Na2ZnBr4 (space group Cmmm) by HSE06+BSE → binding energy of the lowest direct exciton 0.916 eV, energy of the lowest bright exciton 3.802 eV, refractive index at 589 nm with excitons 1.984
Ni5Ag4 (space group I4/m) by r2SCAN → density 9.600 g/cm³, mean distance to the nearest neighbour 2.481 Å, lattice constant a 9.473 Å, lattice constant c 2.794 Å, mean distance from the Ni site to its first shell of neighbours 2.602 Å
CsYMnCl6 (space group P-31m) by HSE06 → energy of formation -2.1 eV per atom
Sn4Ge5Si5 (space group R3m), (0001) biaxial strain, ε = +2% by PET-OMat-S (machine-learned potential) → energy relative to the unstrained cell 7.839 meV/atom, mean in-plane stress, positive in tension 2.345 GPa
Pt3Ni3GeSi2 (space group I-4m2), at 6 GPa by AM05 → calculated band gap 0.0 eV
InGa3N3As (space group R3m) by PET-OMAD-S (machine-learned potential) → energy of formation -0.3 eV per atom
C9H3BCl4F2N2 (space group P-1), under 3 GPa pressure by HSE06+D3(BJ) → mean electron mass 2.06 electron masses
WCoNi2Al4 (space group P4/mmm) by LAK → net moment 0.2 μB per atom
K2Cd2STeSe (space group Cm), (001) biaxial strain, ε = -0.75% by CHGNet 0.3.0 (machine-learned potential) → volume 33 Å³ per atom
CrIn (space group P4/nmm) by r2SCAN (remark: not the ground state; doubtful) → density of states within about 0.2 eV of the Fermi level 0.937 states/eV per atom, mean Fermi velocity 3.633 10⁵ m/s
Sc2Ni3MnGe4 (space group P-4m2) by LDA → density of states within about 0.2 eV of the Fermi level 0.593 states/eV per atom, spin polarisation near the Fermi level -10.05 %, largest spin moment on one atom 1.762 μB
Y5Pb2O12 (space group C2/m) by r2SCAN → density of states within about 0.4 eV of the Fermi level 0.719 states/eV per atom
PtNb2S4Se2 (space group C2/m), (010) biaxial strain, ε = -2.4% by r2SCAN+D3(BJ) → lattice constant a 11.88 Å, lattice constant b 3.330 Å, lattice constant c 9.698 Å, density 6.370 g/cm³, mean distance to the nearest neighbour 2.414 Å, shortest distance from S to its first shell of neighbours 2.308 Å
C2H6Cl5TaTe (space group Cmc21), under 2 GPa pressure by rVV10 → volume 16 Å³ per atom [observed: C2H6Cl5TaTe (Cmc21) at ambient pressure: volume = 17.25 Å³/atom (100 K, diffraction)]
Sc2FeVO6 (space group R3), (0001) biaxial strain, ε = -2.4% by rMS-RPBEl → density of states within about 0.2 eV of the Fermi level 0.653 states/eV per atom, spin polarisation near the Fermi level -5.05 %, largest spin moment on one atom 3.932 μB
Y3Ni2Ag3 (space group P-62m), +1% biaxial strain in the (0001) plane by PBEsol → energy relative to the unstrained cell 1.740 meV/atom, mean in-plane stress, positive in tension 1.270 GPa